{"compound": "Zn2CdO3", "space_group": "Imm2, #44", "system": "+1.5% biaxial strain in the (100) plane", "method": "GLLB-SC", "computed smallest valence-to-conduction band gap at the same k-point [eV]": 1.368}
{"compound": "Zr2SrBaO6", "space_group": "Pmm2, #25", "method": "r2SCAN0", "computed band gap [eV]": 6.0}
{"compound": "In2Sc2YN5", "space_group": "Imm2, #44", "method": "r²SCAN", "electron effective mass m* [m₀]": 0.32}
{"compound": "Zr5C2N3", "space_group": "R-3m, #166", "method": "MS2", "electronic density of states near the Fermi level (within about 0.2 eV) [states/eV per atom]": 0.244}
{"compound": "CsCl-type AlFe", "system": "+0.8% biaxial strain in the (001) plane", "method": "revPBE", "electronic density of states near the Fermi level (within about 0.2 eV) [states/eV per atom]": 1.157, "average Fermi velocity [10⁵ m/s]": 2.919, "spin polarization near the Fermi level [%]": -77.92, "largest single-site spin moment (m_max) [μ_B]": 0.764, "strain energy per atom [meV/atom]": 1.143, "average in-plane stress (tensile positive) [GPa]": 1.772, "observed": "unstrained AlFe (Pm-3m): ordered moment 0 μB (for Fe)"}
{"compound": "TiZr2HfO8", "space_group": "C2/m, #12", "method": "GGA-PBEsol", "computed band gap [eV]": 2.5}
{"compound": "PbSi3CGe3", "space_group": "Pmm2", "method": "GFN1-xTB (tight binding)", "mean atomic volume [Å³ per atom]": 21}
{"compound": "Sn3Mg5Rb2", "space_group": "I4/mmm, #139", "method": "rSCAN", "remark": "doubtful: it includes the strain energy of another functional's geometry", "enthalpy of formation [eV/atom]": -0.3}
{"compound": "Sn2Ag3Au3", "space_group": "Pm, #6", "method": "SCAN", "remark": "doubtful", "electronic density of states near the Fermi level (within about 0.2 eV) [states/eV per atom]": 0.302}
{"compound": "AlGa3P2N2", "space_group": "P3m1, #156", "method": "PET-MAD-S 1.6 (machine-learned potential)", "B0 [GPa]": 115}
{"compound": "MnNi", "space_group": "R-3m, #166", "system": "+1.5% biaxial strain in the (0001) plane", "method": "MACE-MPA-0 (machine-learned potential)", "mean atomic volume [Å³ per atom]": 12, "observed": "unstrained MnNi (P4/mmm): volume 11.89 Å³/atom (diffraction)"}
{"compound": "CoRuV2Ge2", "space_group": "Pmn21, #31", "method": "GGA-PBE", "mean atomic volume [Å³ per atom]": 14}